Calculated properties

Cd₂Zn₂Se₃Te [C2, No. 5], biaxial ε∥ = +1%, (001) plane; HSE06; volume: 28 Å³ per atom
Zr₂IClBr₄ [Cm, No. 8], Cm ordering, 33% unlike pairs; r²SCAN+D3(BJ); volume: 32 Å³ per atom
Ge₅Si₂ [R3m, No. 160]; SevenNet-l3i5 (machine-learned potential); volume: 23 Å³ per atom
wurtzite-stannite Cu2HgGeS4 [Pmn21]; r2SCAN; volume: 20 Å³ per atom; vs observed: Cu2HgGeS4 (I-42m): volume = 19.84 Å³/atom (diffraction)
HgPb₃Se₂Te₂ [Cmmm, No. 65], biaxial ε∥ = -1.2%, (010) plane; GFN1-xTB (tight binding); volume: 27 Å³ per atom
lead ferrotantalate [P4/mmm, No. 123]; LDA (remark: not the ground state; doubtful); volume: 12 Å³ per atom
MnPtNi2N [P4/mmm], spins parallel; N12; volume: 11 Å³ per atom
MnFeNi4Ga2 [P4/mmm]; SevenNet-0 (machine-learned potential); volume: 12 Å³ per atom
Au₂CuIn₄ [R-3m, No. 166]; r2SCAN; volume: 22 Å³ per atom
EuIn2 [Imma]; r2SCAN; volume: 28 Å³ per atom; vs observed: EuIn2 (P63/mmc): volume = 28.11 Å³/atom (diffraction)
Y₃As₄ [I-43d, No. 220]; PBEsol; volume: 22 Å³ per atom
FeRh₄CuGa₂ [P4/mmm, No. 123]; PBEsol; volume: 13 Å³ per atom